First-principles data

When wurtzite CdO in P63mc is calculated with DFT (PBEsol), the B0 is 103 GPa. In the lab, CdO (Fm-3m) shows a bulk modulus of 140 GPa.
We ran DFT (PBEsol) on a 2D sheet of In2Te3 (indium telluride) and found that its DOS within ~0.2 eV of EF is 0.394 states/eV per atom.
When Pt2GeSi in P21/m is calculated with r2SCAN meta-GGA (remark: doubtful: it includes the strain energy of another functional's geometry), the heat of formation is -0.59 eV/atom.
We ran SevenNet-l3i5 (machine-learned potential) on WTeMo2O12 in I4mm, #107 ((001) biaxial strain, ε = +2%) and found that its strain energy is 16.86 meV/atom and its average in-plane stress (tensile positive) is 9.036 GPa.
When ZnSe (zinc selenide) in P3m1, #156 is calculated with PBE0@PBE, the calculated lowest direct band-gap energy E_dir is 3.033 eV. In experiments on ZnSe (F-43m), the band gap is 2.82 eV.
We ran DFT (PBEsol) on WCu in P4/mmm (-2% biaxial strain in the (001) plane) and found that its lowest zone-center optical phonon frequency (negative if imaginary) is 151.7 cm⁻¹.
We ran PET-MAD-S 1.6 (machine-learned potential) on Ta5VC6 (tantalum vanadium carbide) in P-3m1, #164 and found that its arithmetic mean of the Voigt and Reuss shear moduli is 152.0 GPa, its Young's modulus (Voigt–Reuss–Hill average) is 379.3 GPa, its C11 is 444.5 GPa, its C12 is 131.6 GPa, its C13 is 178.2 GPa and its C33 is 386.6 GPa.
When In4GaNSb4 in Cm, #8 is calculated with r2SCAN meta-GGA, the calculated band gap is 0.00 eV.
We ran Tersoff (force field) on SiGe7 in P3m1, #156 (under uniaxial strain of -3% in the [0001] direction) (remark: without LO-TO splitting) and found that its highest optical phonon frequency at Γ is 443 cm⁻¹.
We ran HSE06@PBE on Bi4S3Te3 in Cm and found that its calculated lowest direct band-gap energy E_dir is 0.720 eV. When Bi2Te1.5S1.5 (alloy, R-3m) is measured, the band gap is 0.2 eV (ARPES at 10-80 K).
When CdHg2Te3 (cadmium mercury telluride) in Imm2, #44 is calculated with DFT (PBEsol), the a-axis length is 4.611 Å, the b-axis lattice constant is 13.81 Å, the unit-cell parameter c is 6.498 Å, the density is 7.195 g cm⁻³, the mean distance to the closest neighbouring atom is 2.816 Å and the d_min(Te–first shell) is 2.813 Å.
We ran DFT (PBE) on Ga2NAs in R3m, #160 (+1.5% [1-100] uniaxial strain, lateral dimensions fixed) and found that its mean distance to the closest neighbouring atom is 2.121 Å, its d_min(Ga–first shell) is 1.969 Å and its longest Ga bond length in the first coordination shell is 2.208 Å.
When GeSi2O6 in C222, #21 is calculated with DFT (PBE) (remark: doubtful), the harmonic average of the effective mass of holes over crystal directions is 2.648 m_0.
We ran DFT (PBEsol) on C7Si3 in R3m, #160 and found that its atomic volume is 8.6 Å³/atom.
We ran r2SCAN meta-GGA on a 2D sheet of TiSnS2Se2 and found that its work function φ is 6.15 eV.
We ran PET-MAD-S 1.6 (machine-learned potential) on SnSi2Ge3 in P3m1, #156 and found that its atomic volume is 23.7 Å³/atom.
We ran PBE+D3(BJ) on AlTaCl8 in P2 and found that its atomic volume is 27.7 Å³/atom.
We ran r2SCAN meta-GGA on Ni2Ge (nickel germanide) in P63/mmc, #194 (external pressure of 10 GPa) and found that its DOS within ~0.2 eV of EF is 0.553 states/eV per atom.
We ran r2SCAN meta-GGA on Sc2InAlO6 (scandium indium aluminum oxide) in R3, #146 and found that its heat of formation is -3.19 eV/atom.
We ran DFT-LDA on Sn2Mo2S7Se in P3m1, #156 and found that its DOS within ~0.4 eV of EF is 0.207 states/eV per atom.
We ran DFT (PBEsol) on Ni5Au2 intermetallic in C2/m, #12 (remark: doubtful: it includes the strain energy of another functional's geometry) and found that its heat of formation is 0.14 eV/atom.
When LiAsBr4 in R-3m, #166 is calculated with PBE+D3(BJ), the lowest zone-center optical phonon frequency (negative if imaginary) is -50.06 cm⁻¹.
We ran r2SCAN meta-GGA on KSnAs (potassium tin arsenide) in P63/mmc, #194 and found that its calculated band gap is 0.00 eV. In experiments on KSnAs (P63mc), the optical gap is 0.65 eV (from a Tauc plot for an indirect gap, at an unstated temperature, by diffuse reflectance).
When Si5GeSb8 in Pm, #6 is calculated with DFT (PBE), the atomic volume is 33.2 Å³/atom.